We ran PET-MAD-S 1.6 (machine-learned potential) on cassiterite (tin dioxide) (+1.5% (001) biaxial strain) and found that its κl,avg (300 K) is 40.75 W/(m K), its basal-plane (⊥ c) lattice thermal conductivity at T = 300 K is 32.55 W/(m K), its lattice contribution to the c-axis thermal conductivity at 300 K is 57.16 W/(m K) and its isotopically pure lattice thermal conductivity κ_pure at 300 K, averaged over x, y and z is 43.21 W/(m K). Measurements on unstrained SnO2 (P42/mnm) find a thermal conductivity of 30.3 W/(m K) (ceramic, 311 K, 98% SnO2, bulk density 6.62 g/cm3) and a thermal conductivity of 98 W/(m K) (along c, 300 K). Measurements on unstrained SnO2 (rutile, P42/mnm) find a thermal conductivity of 55 W/(m K) (in the basal plane).